Computed values

Formula	Symmetry	System	observed	Theory	Remark	Result
CdZn4Se5	I-4m2	-	-	r2SCAN	-	electronic permittivity by r2SCAN 6.47
tetragonal Zr₂Nb₂Pt	I4/mmm, No. 139	-	-	r2SCAN	-	bulk modulus 157 GPa
monoclinic La₂PdGa₃	Cm, No. 8	(201̄) slab	-	r2SCAN	on the first side of (20−1), next to Ga, La and Pd	barrier to splitting adsorbed N2 in r2SCAN 1.14 eV; barrier to splitting gaseous N2 in r2SCAN 0.52 eV; energy of N2's fragments side by side in r2SCAN -1.10 eV; transition-state energy for splitting N2 in r2SCAN 0.522 eV
inverse trirutile Cr2WO6	P42/mnm	(100) surface	-	r2SCAN	-	surface energy 1.5 J/m2
monoclinic Sr₈Mn₄SnGe₇O₄S₂₄	Cm, No. 8	-	-	r2SCAN	-	energy of formation -1.5 eV/atom
Sb4AsTe7	P-3m1	compare: mixture	-	BEEF-vdW against the same mixture relaxed again	-	energy in BEEF-vdW above the mixture of its competing phases 46 meV per atom
Ba4CoO6	R-3c	-	-	r2SCAN	-	shear modulus 41 GPa; Young's modulus 105 GPa
face-centered cubic strontium	-	-	volume = 56.32 Å³/atom (diffraction)	the RPA on the volume (on r²SCAN's orbitals)	-	volume by the RPA 54.48 Å³ per atom
tetragonal LiMg₂GaTe₄	I4̄2m, No. 121	-	-	r²SCAN+rVV10	-	net moment 0.0 μB/atom
triclinic barium hexafluoroantimonate	P1̄, No. 2	-	-	HSE06+D3	-	volume 15 Å³/atom
rhombohedral SrSn₃Se₄	R3̄m, No. 166	-	-	r²SCAN+rVV10	-	energy of formation -0.9 eV/atom
NiCdIn4	I4/mcm	(102) surface, no spin	-	r2SCAN	-	surface energy 0.6 J/m2
orthorhombic LaPa₂O₆	Immm, No. 71	-	-	HSE06	-	calculated band gap 0.0 eV
tetragonal Rb₄Mg₃F₁₀	I4/mmm, No. 139	-	-	r2SCAN	-	bulk modulus 60 GPa
orthorhombic strontium tetraborate	Pmn2₁, No. 31	(010) slab	-	r2SCAN	-	adsorption energy of H2O on a metal or metalloid ion -0.95 eV; adsorption energy of NH3 on a metal or metalloid ion -0.81 eV; adsorption energy of H2O on a metal or metalloid ion less that of NH3 -0.14 eV
orthorhombic Hg₆Tl₂Te	Fmmm, No. 69	-	-	HSE06	-	calculated band gap 0.0 eV